{"formula": "Cu₄Ga₄V₅", "sg": "I4/m, #87", "xc": "GGA-PBE", "net spin moment [μB per atom]": 0.00}
{"formula": "MgP₂Ru", "sg": "R3m, #160", "xc": "rSCAN", "calculated band gap E_g [eV]": 0.00}
{"formula": "ordered Sn₀.₅Ge₀.₅O", "sg": "P4/nmm, #129", "xc": "rVV10", "unit-cell edge length a [Å]": 3.778, "c-axis length [Å]": 9.431, "density [g/cm³]": 5.511, "mean distance to the closest neighbouring atom [Å]": 2.188, "smallest first-neighbour distance of tin [Å]": 2.241, "longest center-to-vertex distance in the Sn coordination polyhedron [Å]": 2.241}
{"formula": "K2PbO3", "sg": "Cmcm", "xc": "GGA-PBE", "E_form [eV per atom]": -1.26}
{"formula": "Ge₂P₄Si", "sg": "P2₁/m, #11", "xc": "GGA-PBE", "volume per atom [Å^3/atom]": 23.3}
{"formula": "WMoS4", "sg": "Pmn21", "xc": "r²SCAN", "density of states within about 0.4 eV of the Fermi energy [states/eV per atom]": 0.281}
{"formula": "I₆KPb₂Tl", "sg": "P4/mmm, #123", "case": "with the lattice vectors of CsKPb₂I₆", "xc": "GGA-PBEsol", "lowest zone-centre optic mode frequency (negative when imaginary) [cm^-1]": -50.55}
{"formula": "Sn2Si3C4Ge", "sg": "Cm", "case": "+3% biaxial strain in the (001) plane", "xc": "r²SCAN+rVV10", "remark": "doubtful: the k-mesh, or the interpolation on it, may be too coarse", "density of states within about 0.2 eV of the Fermi energy [states/eV per atom]": 0.079}
{"formula": "cubic scandium mononitride", "xc": "LDA (VWN)", "density of states within about 0.2 eV of the Fermi energy [states/eV per atom]": 0.031}
{"formula": "InTe", "sg": "Fm-3m", "xc": "GGA-PBE", "volume per atom [Å^3/atom]": 31.1, "observed": "volume 29.22 Å³/atom (diffraction)"}
{"formula": "SiO2", "sg": "Ama2", "case": "+2% biaxial strain in the (100) plane", "xc": "GGA-PBEsol", "longest center-to-vertex distance in the Si coordination polyhedron [Å]": 1.620, "out-of-plane strain ε_⊥ for the (100) orientation [%]": -0.129}
{"formula": "ordered CuI₀.₂₅Cl₀.₇₅", "sg": "P4̄3m, #215", "case": "(111) biaxial strain, ε_∥ = -3%, ε_⊥ = 0", "xc": "MACE-MPA-0 (machine-learned potential)", "remark": "without LO-TO splitting", "highest-frequency Γ mode without LO–TO splitting [cm^-1]": 222}